Calculated properties

At the PET-OMat-S (machine-learned potential) level, Cd2Hg6SeSTe6 [R3m, No. 160] shows a volume of 34.7 Å³ per atom.

According to DFT (LDA), TiTaCoAl3 [Amm2] (+2.25% biaxial strain in the (010) plane) has a density of states within about 0.2 eV of the Fermi level of 0.465 states/eV per atom, an energy relative to the unstrained cell of 8.676 meV/atom and a mean in-plane stress, positive in tension of 4.216 GPa.

At the r2SCAN+D3(BJ)-ATM level, In3GaPSb3 [Pmm2, No. 25] ((001) in-plane biaxial strain of +1.5%) (remark: doubtful: the gap is so narrow that the bands may be crossed or inverted) shows a theoretical smallest direct gap of 0.043 eV.

At the DFT-PBEsol level, NaEuCd2 [P4/mmm, No. 123] (remark: doubtful) shows a mean Fermi velocity of 3.520 10⁵ m/s.

According to DFT-PBEsol, TiO2 (titanium(IV) oxide) [Fm-3m, No. 225] (in the unit cell of HfO2) has a bulk modulus of 135 GPa. In experiments on unstrained TiO2 (phase not stated), the bulk modulus is 214 GPa.

At the MACE-MPA-0 (machine-learned potential) level, ZnIn2GeO6 [I4/m, No. 87] (remark: without LO-TO splitting) shows a top optical phonon of 819 cm⁻¹.

At the DFT-PBEsol level, Rh [Fm-3m] shows a density of states within about 0.2 eV of the Fermi level of 1.258 states/eV per atom, a mean Fermi velocity of 6.247 10⁵ m/s, a shear modulus (Hill average) of 171.4 GPa, a Young's modulus (Hill average) of 430.1 GPa, an elastic constant C11 of 464.7 GPa and an elastic constant C12 of 205.3 GPa. Experiment gives it a shear modulus of 153 GPa, a Young's modulus of 378 GPa, a C11 of 412.6 GPa (single crystal, 300 K) and a C12 of 194 GPa (fcc, 300 K).

At the DFT-PBEsol level, ScAlO3 [Cm] (-1.6% uniaxial strain along [100]) (remark: doubtful) shows a mean electron mass of 1.63 electron masses.

At the HSE06@PBE level, a nanosheet of ordered SnS0.5Se0.5 (+2.4% uniaxial strain along the shortest lattice vector, other dimensions fixed) shows a theoretical band gap of 1.22 eV.

According to PET-OMat-S+D3(BJ) (machine-learned potential), LaBiAl2O6 [P42/mcm, No. 132] (+1.5% strain applied along the [100] axis) has a volume of 10.9 Å³ per atom.

At the DFT-PBEsol level, In3AlP2As2 [Cm, No. 8] ((100) in-plane biaxial strain of +3%) shows a mean electron mass of 0.04 electron masses.

At the DFT-PBE level, In (indium metal) [P63/mmc, No. 194] shows a density of 6.929 g/cm³, a mean distance to the nearest neighbour of 3.387 Å, a lattice constant a of 3.391 Å, a lattice constant c of 11.05 Å and a mean distance from the In site to its 12 nearest neighbours of 3.389 Å. In the lab, In (distorted ccp, I4/mmm) shows a density of 7.31 g/cm³.